Calculated properties

With DFT (PBEsol), we obtain for the (100) facet of uranium oxide (UO3) in No. 19 (13.0-Å-thick slab) an IP of 6.98 eV.

With r2SCAN meta-GGA, we obtain for In3Ga3Al4P6Sb4 in No. 8 a density ρ of 4.375 g/cm^3, a ⟨dNN⟩ of 2.474 angstrom, a lattice constant a of 34.06 angstrom, a unit-cell edge length b of 4.145 angstrom, a lattice parameter c of 7.192 angstrom and a β (conventional cell) of 93.90 °.

Calculations on the Cu_i⁰ defect in barium scandium oxide (Ba2Sc2O5) in No. 46 (36-atom cell, chemical potentials of the pure elements) with MACE-MPA-0+D3(BJ) (machine-learned potential) yield a ΔEf of 2.41 eV.

Experiment gives Sr3NiIrO6 (R-3c) an ordered moment of 1.5 μB (rhombohedral chain structure (K4CdCl6-type), for Ni, 2 K, neutron powder diffraction). With HSE03, we obtain for Sr3NiIrO6 in R-3c a calculated largest spacing between adjacent energy levels near the Fermi level of 1.410 eV, a calculated HOMO-LUMO energy gap ΔEHL of 1.136 eV and a maximum spin magnetic moment on a single atom of 1.732 μB.